First-principles data

r²SCAN run on Hf3Ta2C5 (C2/m), neutral Hf vacancy (site 1 of 2), 30-atom cell finished: density of states within about 0.4 eV of the Fermi level = 0.167 states/eV per atom
HSE run on Pb2CdSSe2 (C2) finished: volume = 26.3 Å³ per atom
r²SCAN run on K8Au4P2BiSb (Imm2) finished: mean electron effective mass = 0.37 electron masses
GGA-PBEsol run on AgZnPS4 (I-4), (100) surface, 5.7 Å slab finished: surface energy = 0.27 J/m²
mBEEF run on LaMn2Al2C (P4/mmm) finished: density of states within about 0.4 eV of the Fermi level = 0.563 states/eV per atom, spin polarisation near the Fermi level = 19.51 %, largest spin moment on one atom = 2.675 μB
LDA run on Zr4CoP (P4/mcc) finished: density of states within about 0.4 eV of the Fermi level = 1.002 states/eV per atom
HSE run on alpha′-Ag3In (Pm-3m), (111) surface, 7.2 Å slab (remark: doubtful: the k-mesh, or the interpolation on it, may be too coarse) finished: density of states within about 0.2 eV of the Fermi level = 0.346 states/eV per atom
HSE run on HfSnSSe3, neutral Se vacancy (site 3 of 3) in a sheet, 24-atom cell, from the pure elements finished: formation energy = 1.08 eV
r²SCAN run on scandium sesquitelluride (Fddd) finished: volume = 30.4 Å³ per atom [expt.: volume 29.41 Å³/atom (298 K, diffraction)]
r²SCAN run on Ba2Pd4AuGe3 (P-4m2), Cu substituting for Au, 1 in 4 finished: density of states within about 0.4 eV of the Fermi level = 0.506 states/eV per atom
GGA-PBEsol run on MoCrC (P3m1), (11-20) surface, 4.4 Å slab finished: density of states within about 0.2 eV of the Fermi level = 1.172 states/eV per atom
GGA-PBEsol run on Au3Ag2Zn2 (C2/m) finished: bulk modulus = 137 GPa
r²SCAN+SOC run on HfMoGe (Pnma), (001) surface, 12.4 Å film finished: theoretical band gap = 0.00 eV
r²SCAN run on indium monobismuthide (Pmmn), (010) surface, 8.5 Å slab (remark: doubtful: it includes the strain energy of another functional's geometry) finished: surface energy = 0.43 J/m²
GGA-PBEsol run on AuCd-type MoIr finished: volume = 14.5 Å³ per atom [expt.: volume 14.64 Å³/atom (diffraction)]
r²SCAN run on In4GaAl3P8 (Cm), neutral indium-site vacancy (V(In)) (site 3 of 3), 32 atoms per supercell finished: largest spin moment on one atom = 0.076 μB